{"compound": "Al1 In2 Sb3", "space_group": "I-4m2", "method": "HSE06", "computed band gap [eV]": 0.93}
{"compound": "CIF3", "space_group": "Cmce", "method": "HSE06", "computed band gap [eV]": 4.60}
{"compound": "Na3 O1 P1 S3", "space_group": "Cmc2_1", "method": "HSE06", "computed band gap [eV]": 4.08}
{"compound": "Ag2 Ga1 In1 Se2 Te2", "space_group": "C2", "method": "HSE06", "computed band gap [eV]": 1.11}
{"compound": "Sc2TiRh5B2", "space_group": "P4/mbm", "method": "r2SCAN", "computed band gap [eV]": 0.00}
{"compound": "Ba1 Ga2 Se6 Si1", "space_group": "P1", "expt.": "Ba1 Ga2 Se6 Si1 (alloy, R3): band gap 2.88 eV", "method": "r2SCAN", "computed band gap [eV]": 2.68}
{"compound": "Zn2BeO3", "space_group": "Cmc21", "method": "HSE06", "computed band gap [eV]": 3.97}
{"compound": "Er1 F6 Ga1", "space_group": "Fm-3m", "method": "HSE06", "remark": "4f levels left out", "computed band gap [eV]": 9.02}
{"compound": "shortite Na2Ca2(CO3)3", "expt.": "optical gap 6.05 eV (powder, UV cutoff edge in diffuse reflectance)", "method": "r²SCAN+rVV10", "computed band gap [eV]": 5.31}
{"compound": "Cr3 In2 O8", "space_group": "C2/m", "method": "HSE06", "computed band gap [eV]": 0.66}
{"compound": "MnPS3", "space_group": "C2/m", "expt.": "band gap 3.0 eV", "method": "HSE06", "computed band gap [eV]": 2.94}
{"compound": "Sb1 Sc1 Zr1", "space_group": "P4/nmm", "system": "no spin", "method": "r2SCAN", "computed band gap [eV]": 0.00}